Benchmark for Na6MnSe4 (P63mc)

Volume
- calculated, r²SCAN+rVV10: 24.37 Å³/atom
- lab: 25.35 Å³/atom (diffraction)